hexagonal Ni2AsSe (space group #187) by DFT-r2SCAN -> cell volume per atom 14.7 Å3/atom
tetragonal CoCuAl3 (space group #129) by DFT-r2SCAN -> cell volume per atom 13.9 Å3/atom
trigonal TbAl2Ge2 (space group #164) by DFT-r2SCAN -> cell volume per atom 20.7 Å3/atom; vs experiment: volume 20.72 Å³/atom (diffraction)
CdInGaSnP4 (space group I-4) by HSE06+D3 -> cell volume per atom 23.2 Å3/atom
GdLuO2(O2) (space group Cm) by DFT-r2SCAN -> cell volume per atom 12.8 Å3/atom
triclinic Lu3BiMo2O12 (space group #2) by r²SCAN+U -> cell volume per atom 12.7 Å3/atom
chalcopyrite cadmium silicon arsenide by DFT-r2SCAN -> cell volume per atom 23.9 Å3/atom
cubic Rh4Zn3Al (space group #229) by DFT-PBEsol -> cell volume per atom 13.1 Å3/atom